DFT results

MS1 run on 2×2×2 charge-density-wave titanium diselenide, ultrathin sheet, 1 monolayer (remark: doubtful: the gap is so narrow that the bands may be crossed or inverted) finished: computed minimum direct band gap = 0.126 eV; vs observed: TiSe2 (P-3c1): band gap 0.15 eV (film, 1 layer, 10 K, ARPES)
DFT-r2SCAN run on SrHOBr(010) (C2/m), 8.5-Å-thick slab finished: computed minimum direct band gap = 4.785 eV
DFT-HSE06 run on Rb₄KI₅(001) (I4/mmm), 18.1-Å-thick slab finished: computed minimum direct band gap = 4.822 eV
HISS run on Mg₂STe(110) (I4̄2d), 8.6-Å-thick slab finished: computed minimum direct band gap = 3.905 eV
DFT-HSE06 run on ZnAlNO (Pca21), (100) surface, 8.2 Å film finished: computed minimum direct band gap = 3.172 eV
HSEsol run on Ba₂SeTe (Pmmn) finished: computed minimum direct band gap = 2.345 eV
PBE0@PBE run on Bi₂Sb₂STe₅ (Cm) finished: computed minimum direct band gap = 0.947 eV
HLE16 run on Cu2O3 (Fdd2), (010) surface, 8.9 Å film finished: computed minimum direct band gap = 0.254 eV